Simulation summary

Formula, Space group, Theory, Volume per atom [Å³/atom], expt.
monoclinic tungsten trioxide, No. 14, r²SCAN, 13.3, WO3 (P4/nmm): volume = 13.83 Å³/atom (diffraction)